| Crystal | Symmetry | Case | measured | Functional | Remark | Result |
|---|---|---|---|---|---|---|
| hcp indium metal | No. 194 | - | - | DFT-r2SCAN | - | N(E) within ~0.2 eV of EF 0.445 states/eV per atom; avg. Fermi velocity vF 14.40 10⁵ m/s; total energy with respect to the I4/mmm structure 10.77 meV atom⁻¹ |
| SrRh2Se6 | P-31m | - | - | HISS | - | average volume per atom 23 Å3/atom |
| CrB-type vanadium monoboride | - | under uniaxial strain of -1.5% in the [010] direction | - | DFT-r2SCAN | - | distance from vanadium to the furthest atom in its first coordination sphere 2.283 angstrom; mean lateral strain ε_lat 0.220 % |
| TiCo2Sn | P4/mmm | +1% biaxial strain in the (001) plane, other dimensions held | - | DFT-r2SCAN | without LO-TO splitting | ω_max(Γ) 305 1/cm |
| FeNi₅Pd | No. 44 | - | - | SevenNet-0 (machine-learned potential) | - | heat of formation 0.0 eV atom⁻¹ |
| Ni₂AgCu₅ | No. 25 | under uniaxial strain of -1% in the [100] direction | - | HISS | - | N(E) within ~0.2 eV of EF 0.273 states/eV per atom; E_strained − E_unstrained 0.574 meV atom⁻¹; longitudinal stress in uniaxial tension (+) or compression (−) -1.357 GPa |
| Sr₂TiMoO₆ | No. 225 | - | - | LAK | - | N(E) within ~0.2 eV of EF 0.368 states/eV per atom |
| ZrTiSi2 | Pmm2 | at 9 GPa | - | DFT-r2SCAN | - | average volume per atom 15 Å3/atom |
| ordered Sn₀.₂₅Ge₀.₁₂₅Si₀.₆₂₅ | No. 46 | - | - | DFT-PBEsol | - | heat of formation 0.1 eV atom⁻¹ |
| SnTe3 | P4/nmm | - | - | DFT-r2SCAN | doubtful | N(E) within ~0.2 eV of EF 0.433 states/eV per atom |
| CrMnAs₂ | No. 31 | -0.5% (100) biaxial strain | - | DFT-HSE06 | doubtful: it relaxed to a cell whose proportions differ from the given one's by over 8% | calculated band gap 0.0 eV |
| HfVSeTe₃ | No. 6 | cell parameters taken from HfNbSeTe₃ | - | rVV10 | - | N(E) within ~0.2 eV of EF 0.507 states/eV per atom; DOS spin polarization near EF 63.50 %; Hill-averaged shear modulus GH 15.51 GPa; VRH Young's modulus 39.30 GPa; max. atomic spin moment ms 1.502 μ_B; isotropic Poisson ratio (VRH) 0.267 |
| C₆H₈Al₂O₄ | No. 2 | under uniaxial strain of +1% in the [001] direction | - | DFT (LDA) | - | calculated band gap 2.8 eV |
| Pt₅Al₃ | No. 65 | - | - | MACE-MPA-0 (machine-learned potential) | without LO-TO splitting | ω_max(Γ) 360 1/cm |
| ScCrW₄ | No. 8 | pressure: 1.5 GPa | - | DFT-PBEsol | - | average volume per atom 15 Å3/atom |
| C₁₄H₁₈Br₂At₂N₂ | No. 2 | under uniaxial strain of -1.5% in the [100] direction | - | DFT-HSE06 | doubtful | average electron effective mass 2.82 m0 |
| MgCdSn2Sb4 | I-4 | - | - | DFT-PBEsol | - | heat of formation 0.0 eV atom⁻¹ |
| Ti₂SnSSe₅ | No. 8 | - | - | SCAN+rVV10 | - | heat of formation -0.9 eV atom⁻¹ |
| ruthenium tetraoxide | No. 15 | pressure: 1.5 GPa | - | SCAN | - | calculated band gap 2.4 eV |
| C₁₀H₈I₂N₂Pt | No. 15 | pressure: 2 GPa | - | HSE06+D3 | - | cell length a 16.79 angstrom; b 9.582 angstrom; c-axis length 7.131 angstrom; mass density 3.730 g/cc; average nearest-neighbor distance ⟨dNN⟩ 1.298 angstrom; min. C–1NN distance 1.080 angstrom |
| RbIBr₆ | No. 166 | - | - | DFT-PBEsol | - | elastic stiffness c33 25.38 GPa; elastic stiffness c44 11.92 GPa; median optical excitation energy 0.953 eV; isotropic Poisson ratio (VRH) 0.283; polycrystalline P-wave velocity 2.127 km/s; polycrystalline shear wave velocity 1.169 km/s |
| thortveitite (Sc2Si2O7) | C2/m | at 3 GPa | Sc2Si2O7 (C2/m) at ambient pressure: volume 11.47 Å³/atom (diffraction) | PET-OMat-S (machine-learned potential) | - | average volume per atom 12 Å3/atom |
| C12H12N2Te2 | P-1 | +1.2% uniaxial strain along [001] | - | r2SCAN+D3(BJ) | - | cell length a 6.736 angstrom; b 7.463 angstrom; c-axis length 7.758 angstrom; mass density 2.304 g/cc; average nearest-neighbor distance ⟨dNN⟩ 1.218 angstrom; min. H–1NN distance 1.081 angstrom |
| Ag₂InSbSe₄ | No. 40 | - | - | DFT-r2SCAN | - | average electron effective mass 0.46 m0 |
| PbMnWO6 | P312 | on the lattice of BaMnWO6 | - | WC | - | total magnetic moment per atom 0.3 μB per atom |
| VNi₆Ge₆ | No. 191 | - | - | MACE-MPA-0 (machine-learned potential) | - | heat of formation -0.2 eV atom⁻¹ |
| Cd₄Zn₂S₃Te₃ | No. 8 | - | - | DFT-HSE06 | - | calculated band gap 1.0 eV |
| Cs₃Rb₂AuSbAs | No. 160 | - | - | DFT-HSE06 | - | calculated minimum direct energy gap 1.769 eV; hole effective mass (harmonic mean over directions) 0.999 m0 |
| YSc₂S₃ | No. 164 | under uniaxial strain of -3% in the [11-20] direction | - | DFT (LDA) | - | N(E) within ~0.2 eV of EF 0.484 states/eV per atom |
| MgIn₂SeSTe₂ | No. 1 | ordered, space group P1, 50% unlike pairs | - | DFT-PBEsol | - | average volume per atom 30 Å3/atom |
| TiRu₃ | No. 221 | - | - | PET-OMat-S (machine-learned potential) | - | heat of formation -0.2 eV atom⁻¹ |
| ordered InP₀.₅As₀.₅ | No. 156 | - | - | PET-MAD-S 1.6 (machine-learned potential) | - | average volume per atom 22 Å3/atom |